Simulation summary

- SiSeS [No. 10]: HSE06 calculated minimum direct band gap 0.986 eV
- Ag2ZnSiSe2Te2 [No. 5]: PBEsol+U calculated minimum direct band gap 0.300 eV
- SrHfPb2O6 [No. 216]: AM05 calculated minimum direct band gap 2.472 eV
- In3AsS3 [No. 8]: PBEsol calculated minimum direct band gap 0.365 eV
- AuAsTe [No. 15]: HISS calculated minimum direct band gap 1.326 eV, m_h* (harmonic average over directions) 0.287 m0
- Ca2I3Br [No. 164]: HSE06 calculated minimum direct band gap 3.639 eV, m_h* (harmonic average over directions) 0.697 m0
- Ba2Y2O4IBr [No. 99], cell parameters taken from Sr2Y2O4IBr: MN12-SX calculated minimum direct band gap 3.837 eV
- In2Tl2Al3P7 [No. 160]: HSE06 calculated minimum direct band gap 0.916 eV
- AlF2Br [No. 12]: TPSSh calculated minimum direct band gap 5.702 eV
- C2H6Zn [No. 14], at 2 GPa: LDA calculated minimum direct band gap 4.283 eV
- TiSiO4 (titanium orthosilicate) [No. 65]: HSE12s calculated minimum direct band gap 3.003 eV
- CrInO4 [No. 164]: DD-r2SCANH calculated minimum direct band gap 3.999 eV
- PtS [P42/m], +1% biaxial strain in the (100) plane: HSE06 calculated minimum direct band gap 1.243 eV, E_strain 2.843 meV atom⁻¹, mean biaxial stress (tension positive) 2.378 GPa; vs measured: unstrained PtS (P42/mmc): optical gap = 1.4 eV (at an unstated temperature, by diffuse reflectance)
- Ga2TeSe [No. 156]: r2SCAN+D3(BJ) calculated minimum direct band gap 0.744 eV; vs measured: GaTe0.5Se0.5 (alloy, monoclinic, C2/m): band gap = 1.8 eV (nanostructure, photoluminescence)
- Be3ZnS2Te2 [P3m1]: GW (G0W0 from HSE06) calculated minimum direct band gap 2.188 eV
- SnCdSe2 [P3m1], on the lattice of PbCdSe2: PBEsol calculated minimum direct band gap 0.948 eV